DFT results

beta-MoGe2 in I4/mmm; HISS; mean atomic volume: 14.6 Å³/atom [experiment: MoGe2 (Pnma): volume 15.65 Å³/atom (diffraction)]
ordered GaI₁.₅Br₀.₅ in C2, no. 5; rVV10; hole conductivity effective mass (directional harmonic mean): 0.740 m_e; arithmetic mean of the Voigt and Reuss shear moduli: 6.31 GPa; Young's modulus (Voigt–Reuss–Hill average): 16.36 GPa; maximum zone-centre vibrational frequency of the computational cell: 267.7 cm-1; ΔH_mix relative to GaI₂ (C2/m) and GaBr₂ (C2/m): 8.301 meV per atom; isotropic Poisson ratio (VRH): 0.296